Computed values

When unstrained CsCl (Pm-3m) is measured, the band gap is 8.3 eV. HSE06 predicts that rock salt CsCl (uniaxially strained by -1% along [110]) has a calculated smallest valence-to-conduction band gap at the same k-point of 6.332 eV.
MACE-MPA-0 (machine-learned potential) predicts that orthorhombic Ni3Pt3Mn2 in Pmmm has a lowest Γ-point phonon frequency excluding acoustic modes (imaginary reported as negative) of 96.48 cm-1.